With PET-OMAD-S (machine-learned potential), we obtain for KF [Fm-3m] a VRH shear modulus G of 17.92 GPa, a Young's modulus (Voigt–Reuss–Hill average) of 45.14 GPa, a stiffness matrix element C11 of 66.09 GPa, a stiffness matrix element C12 of 13.95 GPa, a stiffness matrix element C44 of 13.88 GPa and a VRH Poisson's ratio of 0.260. In the lab, KF (Fm-3m) shows a shear modulus of 16 GPa, a Young's modulus of 41 GPa, a C11 of 67.06 GPa (single crystal, 240 K), a C12 of 14.9 GPa (rock salt, single crystal), a C44 of 12.5 GPa (cubic, single crystal, 298 K) and a Poisson's ratio of 0.28.
With PET-OMAD-S (machine-learned potential), we obtain for HfTi₂N₃ [I4/mmm] a VRH shear modulus G of 153.8 GPa, a Young's modulus (Voigt–Reuss–Hill average) of 382.6 GPa, a stiffness matrix element C11 of 462.0 GPa, a stiffness matrix element C12 of 204.8 GPa, a stiffness matrix element C13 of 96.70 GPa and a stiffness matrix element C33 of 520.3 GPa.
With MACE-MPA-0 (machine-learned potential), we obtain for Ti3MoAl2N2 [P3m1] a VRH shear modulus G of 111.2 GPa, a Young's modulus (Voigt–Reuss–Hill average) of 276.1 GPa, a stiffness matrix element C11 of 305.2 GPa, a stiffness matrix element C12 of 89.31 GPa, a stiffness matrix element C13 of 120.0 GPa and a stiffness matrix element C33 of 343.6 GPa.
Calculations on InAlO₃ [R3m] (+2.4% biaxial strain in the (0001) plane) with DFT (PBEsol) yield a VRH shear modulus G of 82.52 GPa, a Young's modulus (Voigt–Reuss–Hill average) of 214.0 GPa, a stiffness matrix element C11 of 262.3 GPa, a stiffness matrix element C12 of 125.7 GPa and a stiffness matrix element C13 of 127.2 GPa.
Calculations on Sr2NH [R-3m] (-1.2% uniaxial strain along [11-20]) with DFT (PBEsol) yield a VRH shear modulus G of 31.74 GPa, a Young's modulus (Voigt–Reuss–Hill average) of 77.28 GPa, an E(ε) − E(0) of 0.892 meV atom⁻¹, a uniaxial stress (+ tensile, − compressive) of -1.199 GPa and a VRH Poisson's ratio of 0.217.
With PET-OMAD-S (machine-learned potential), we obtain for AuCu3-type YIn3 [Pm-3m] a VRH shear modulus G of 29.70 GPa, a Young's modulus (Voigt–Reuss–Hill average) of 76.46 GPa, a stiffness matrix element C11 of 92.62 GPa, a stiffness matrix element C12 of 43.48 GPa, a stiffness matrix element C44 of 33.72 GPa and a VRH Poisson's ratio of 0.287.
Calculations on barium copper sulfur fluoride [P4/nmm] with PET-OMAD-S (machine-learned potential) yield a VRH shear modulus G of 30.93 GPa, a Young's modulus (Voigt–Reuss–Hill average) of 79.91 GPa, a stiffness matrix element C11 of 112.3 GPa, a stiffness matrix element C12 of 31.36 GPa, a stiffness matrix element C13 of 47.52 GPa and a stiffness matrix element C33 of 98.19 GPa.
With PET-OMat-S (machine-learned potential), we obtain for AlB2-type yttrium diboride a VRH shear modulus G of 147.3 GPa, a Young's modulus (Voigt–Reuss–Hill average) of 332.8 GPa, a stiffness matrix element C11 of 333.2 GPa, a stiffness matrix element C12 of 36.01 GPa, a stiffness matrix element C13 of 73.59 GPa and a stiffness matrix element C33 of 315.4 GPa.
With DFT (PBEsol), we obtain for zinc telluride (+1% biaxial strain in the (111) plane) a VRH shear modulus G of 24.01 GPa, a Young's modulus (Voigt–Reuss–Hill average) of 61.87 GPa, an E(ε) − E(0) of 1.084 meV atom⁻¹, a VRH Poisson's ratio of 0.288 and an aggregate compressional wave velocity VP of 3.776 km s⁻¹. When unstrained ZnTe (F-43m) is measured, the shear modulus is 23 GPa (polycrystal, 298 K), the Young's modulus is 61.1 GPa, the Poisson's ratio is 0.3 (isotropic average of measured elastic constants) and the longitudinal speed of sound is 3.8 km/s (298 K).
With SevenNet-0 (machine-learned potential), we obtain for Mg₂Ni₃B [R3̄m] a VRH shear modulus G of 50.89 GPa, a Young's modulus (Voigt–Reuss–Hill average) of 136.6 GPa, a stiffness matrix element C11 of 235.5 GPa, a stiffness matrix element C12 of 117.1 GPa, a stiffness matrix element C13 of 91.50 GPa and a stiffness matrix element C33 of 230.3 GPa.
With DFT (PBEsol), we obtain for gold(I) sulfide [Pn3̄m] a VRH shear modulus G of 3.44 GPa, a Young's modulus (Voigt–Reuss–Hill average) of 10.19 GPa, a stiffness matrix element C11 of 85.39 GPa, a stiffness matrix element C12 of 79.96 GPa and a stiffness matrix element C44 of 4.04 GPa.
Calculations on Sc₂AlN₃ [I4/mmm] with DFT (PBEsol) yield a VRH shear modulus G of 166.9 GPa, a Young's modulus (Voigt–Reuss–Hill average) of 398.8 GPa, a stiffness matrix element C11 of 448.4 GPa, a stiffness matrix element C12 of 67.86 GPa and a stiffness matrix element C13 of 130.0 GPa.
With PET-OMAD-S (machine-learned potential), we obtain for Sc4SN3 [Pm-3m] a VRH shear modulus G of 135.1 GPa, a Young's modulus (Voigt–Reuss–Hill average) of 318.6 GPa, a largest normal-mode wavenumber at the simulation cell's Brillouin-zone center of 581.4 1/cm, a mixing energy relative to ScS and ScN in the Fm3̄m structure of 246.4 meV atom⁻¹, a VRH Poisson's ratio of 0.179 and an aggregate compressional wave velocity VP of 9.084 km s⁻¹.
With DFT (PBE), we obtain for B1 lithium chloride a VRH shear modulus G of 20.54 GPa, a Young's modulus (Voigt–Reuss–Hill average) of 50.76 GPa, a stiffness matrix element C11 of 52.43 GPa, a stiffness matrix element C12 of 21.76 GPa and a stiffness matrix element C44 of 24.98 GPa. As measured, it has a shear modulus of 19.3 GPa, a Young's modulus of 47.97 GPa (NaCl structure, polycrystal, 298 K, Voigt-Reuss-Hill average of single-crystal constants, from single-crystal elastic constants), a C11 of 49.4 GPa (300 K), a C12 of 22.8 GPa (single crystal, 300 K) and a C44 of 24.95 GPa (B1, single crystal, 298 K, adiabatic).
With PET-OMAD-S (machine-learned potential), we obtain for rock salt cesium hydride a VRH shear modulus G of 6.62 GPa, a Young's modulus (Voigt–Reuss–Hill average) of 16.06 GPa, a stiffness matrix element C11 of 24.29 GPa, a stiffness matrix element C12 of 1.84 GPa, a stiffness matrix element C44 of 4.58 GPa and a largest normal-mode wavenumber at the simulation cell's Brillouin-zone center of 518.3 1/cm.
With PET-OMAD-S (machine-learned potential), we obtain for rhombohedral bismuth (at 1 GPa) a VRH shear modulus G of 15.14 GPa, a Young's modulus (Voigt–Reuss–Hill average) of 40.22 GPa, a stiffness matrix element C11 of 67.58 GPa, a stiffness matrix element C12 of 27.68 GPa, a stiffness matrix element C13 of 30.68 GPa and a stiffness matrix element C33 of 44.58 GPa. In experiments on Bi (A7, R-3m) at ambient pressure, the shear modulus is 12.75 GPa (298 K). In experiments on Bi (R-3m) at ambient pressure, the Young's modulus is 32 GPa (in tension), the C11 is 62.8 GPa (single crystal, 298 K), the C13 is 24.9 GPa (290 K, ultrasonic pulse echo overlap) and the C33 is 38.2 GPa (single crystal, 298 K, adiabatic). In experiments on Bi (trigonal, R-3m) at ambient pressure, the C12 is 24.7 GPa (single crystal, 293 K, ultrasonic).
With DFT (PBE), we obtain for NaCl-type thallium bromide a VRH shear modulus G of 6.52 GPa, a Young's modulus (Voigt–Reuss–Hill average) of 17.24 GPa, a stiffness matrix element C11 of 34.63 GPa, a stiffness matrix element C12 of 7.07 GPa and a stiffness matrix element C44 of 3.74 GPa. Experimentally, TlBr (CsCl type, Pm-3m) has a shear modulus of 8.79 GPa (single crystal, 300 K, Hill average of single-crystal constants, ultrasonic pulse). Experimentally, TlBr (Pm-3m) has a Young's modulus of 24 GPa.
With PET-OMAD-S (machine-learned potential), we obtain for Ag3Sn [Pm-3m] a VRH shear modulus G of 22.99 GPa, a Young's modulus (Voigt–Reuss–Hill average) of 64.45 GPa, a stiffness matrix element C11 of 131.4 GPa, a stiffness matrix element C12 of 98.08 GPa, a stiffness matrix element C44 of 28.50 GPa and a VRH Poisson's ratio of 0.402. Measurements on Ag3Sn (Pmmn) find a Young's modulus of 99 GPa (296 K).
With DFT (PBEsol), we obtain for C [Fd-3m] (at 9 GPa) a VRH shear modulus G of 544.0 GPa, a Young's modulus (Voigt–Reuss–Hill average) of 1187 GPa, a stiffness matrix element C11 of 1114 GPa, a stiffness matrix element C12 of 167.8 GPa and a stiffness matrix element C44 of 597.2 GPa. In the lab, C (Fd-3m) at ambient pressure shows a shear modulus of 535.7 GPa (295 K, Voigt-Reuss-Hill average of measured elastic constants). In the lab, C (cubic, Fd-3m) at ambient pressure shows a C11 of 1076.4 GPa (298 K) and a C12 of 125 GPa (single crystal). In the lab, C (diamond, Fd-3m) at ambient pressure shows a Young's modulus of 1100 GPa and a C44 of 550 GPa (single crystal, 298 K).
Calculations on ZrTaSi₂ [R3̄m] with SevenNet-0 (machine-learned potential) (remark: doubtful: it relaxed to a cell whose proportions differ from the given one's by over 8%) yield a VRH shear modulus G of 40.15 GPa, a Young's modulus (Voigt–Reuss–Hill average) of 110.5 GPa, a stiffness matrix element C11 of 212.6 GPa, a stiffness matrix element C12 of 96.98 GPa, a stiffness matrix element C13 of 139.7 GPa and a stiffness matrix element C33 of 165.9 GPa.
Calculations on dolomite CaMgC₂O₆ with PET-OMAD-S (machine-learned potential) yield a VRH shear modulus G of 44.40 GPa, a Young's modulus (Voigt–Reuss–Hill average) of 114.9 GPa, a largest normal-mode wavenumber at the simulation cell's Brillouin-zone center of 1426 1/cm, a mixing energy relative to CaCO₃ and MgCO₃ in the R3̄c structure of -3.540 meV atom⁻¹, a VRH Poisson's ratio of 0.294 and an aggregate compressional wave velocity VP of 7.263 km s⁻¹. In experiments on CaMgC2O6 (R-3), the shear modulus is 45.7 GPa (dolomite, single crystal, 298 K, isotropic average), the Young's modulus is 116.6 GPa (dolomite), the Poisson's ratio is 0.292 (trigonal, 298 K, Hill average of single-crystal stiffnesses, ultrasonic pulse) and the longitudinal speed of sound is 7.34 km/s (dolomite, isotropic polycrystal average).
Calculations on antifluorite rubidium selenide [Fm3̄m] (+1.2% biaxial strain in the (001) plane) with DFT (PBEsol) yield a VRH shear modulus G of 6.97 GPa, a Young's modulus (Voigt–Reuss–Hill average) of 18.00 GPa, an E(ε) − E(0) of 1.066 meV atom⁻¹, a mean in-plane normal stress in the tension-positive convention of 0.347 GPa and a VRH Poisson's ratio of 0.292.
Calculations on B2NP [Amm2] with PBE+D3(BJ) yield a VRH shear modulus G of 79.12 GPa, a Young's modulus (Voigt–Reuss–Hill average) of 204.4 GPa, a VRH Poisson's ratio of 0.292, an aggregate compressional wave velocity VP of 10.09 km s⁻¹ and a transverse elastic wave velocity in the polycrystal of 5.472 km s⁻¹.
Calculations on Rb4I3F [Pm-3m] with DFT-LDA yield a VRH shear modulus G of 6.94 GPa, a Young's modulus (Voigt–Reuss–Hill average) of 18.12 GPa, a largest normal-mode wavenumber at the simulation cell's Brillouin-zone center of 112.7 1/cm, a VRH Poisson's ratio of 0.305, an aggregate compressional wave velocity VP of 2.581 km s⁻¹ and a transverse elastic wave velocity in the polycrystal of 1.367 km s⁻¹.
Calculations on ZnCdS₂ [P4̄m2] with DFT-LDA yield a VRH shear modulus G of 25.73 GPa, a Young's modulus (Voigt–Reuss–Hill average) of 69.40 GPa, a largest normal-mode wavenumber at the simulation cell's Brillouin-zone center of 316.1 1/cm, a mixing energy relative to ZnS and CdS in the F4̄3m structure of 16.21 meV atom⁻¹, a VRH Poisson's ratio of 0.348 and an aggregate compressional wave velocity VP of 4.836 km s⁻¹.
Calculations on SnGe [Pmma] with DFT (PBEsol) yield a VRH shear modulus G of 27.45 GPa, a Young's modulus (Voigt–Reuss–Hill average) of 70.05 GPa, a VRH Poisson's ratio of 0.276, an empirically predicted hardness HV of 4.145 GPa, an aggregate compressional wave velocity VP of 3.992 km s⁻¹ and a transverse elastic wave velocity in the polycrystal of 2.220 km s⁻¹.
With PET-OMAD-S (machine-learned potential), we obtain for Sc₃AlN₄ [I4/mmm] a VRH shear modulus G of 163.1 GPa, a Young's modulus (Voigt–Reuss–Hill average) of 390.4 GPa, a stiffness matrix element C11 of 406.1 GPa, a stiffness matrix element C12 of 103.7 GPa, a stiffness matrix element C13 of 120.2 GPa and a stiffness matrix element C33 of 431.9 GPa.
Calculations on lithium fluoride with DFT (PBEsol) yield a VRH shear modulus G of 53.79 GPa, a Young's modulus (Voigt–Reuss–Hill average) of 130.1 GPa, a stiffness matrix element C11 of 133.0 GPa, a stiffness matrix element C12 of 45.45 GPa and a stiffness matrix element C44 of 61.75 GPa. When LiF (Fm-3m) is measured, the shear modulus is 45 GPa, the Young's modulus is 110 GPa, the C11 is 113.7 GPa (B1, single crystal, 298 K, adiabatic), the C12 is 47.7 GPa (NaCl structure) and the C44 is 62 GPa (single crystal).
Calculations on magnesium silicide [Fm3̄m] (-2.4% biaxial strain in the (001) plane) with DFT (PBEsol) yield a VRH shear modulus G of 50.27 GPa, a Young's modulus (Voigt–Reuss–Hill average) of 120.0 GPa, an E(ε) − E(0) of 11.25 meV atom⁻¹, a mean in-plane normal stress in the tension-positive convention of -3.506 GPa, an aggregate compressional wave velocity VP of 7.947 km s⁻¹ and a transverse elastic wave velocity in the polycrystal of 4.897 km s⁻¹. Measurements on unstrained Mg2Si (Fm-3m) find a shear modulus of 47.6 GPa (Voigt average from measured stiffnesses) and a Young's modulus of 110 GPa (resonant ultrasound).
Calculations on B1 strontium sulfide with DFT (PBEsol) yield a VRH shear modulus G of 34.59 GPa, a Young's modulus (Voigt–Reuss–Hill average) of 85.28 GPa, a stiffness matrix element C11 of 122.9 GPa, a stiffness matrix element C12 of 18.36 GPa and a stiffness matrix element C44 of 26.09 GPa.
With PET-OMAD-S (machine-learned potential), we obtain for rock salt cesium bromide a VRH shear modulus G of 5.51 GPa, a Young's modulus (Voigt–Reuss–Hill average) of 14.36 GPa, a stiffness matrix element C11 of 28.60 GPa, a stiffness matrix element C12 of 3.80 GPa, a stiffness matrix element C44 of 2.98 GPa and a VRH Poisson's ratio of 0.302. When CsBr (Pm-3m) is measured, the shear modulus is 8.8 GPa and the Young's modulus is 22.7 GPa (polycrystal, 260 K, Hill average computed from single-crystal elastic constants). When CsBr (phase not stated) is measured, the Poisson's ratio is 0.256 (polycrystal, 80 K, Hill average computed from single-crystal elastic constants).
With DFT (PBEsol), we obtain for gallium antimonide (+2% biaxial strain in the (110) plane) a VRH shear modulus G of 30.28 GPa, a Young's modulus (Voigt–Reuss–Hill average) of 74.21 GPa, an E(ε) − E(0) of 7.079 meV atom⁻¹, a mean in-plane normal stress in the tension-positive convention of 2.083 GPa, a VRH Poisson's ratio of 0.226 and an aggregate compressional wave velocity VP of 3.972 km s⁻¹. Measurements on unstrained GaSb (F-43m) find a shear modulus of 34.2 GPa (isotropic average of measured elastic constants), a Young's modulus of 85 GPa (polycrystal, 298 K) and a longitudinal speed of sound of 4.3 km/s. Measurements on unstrained GaSb (sphalerite, F-43m) find a Poisson's ratio of 0.3.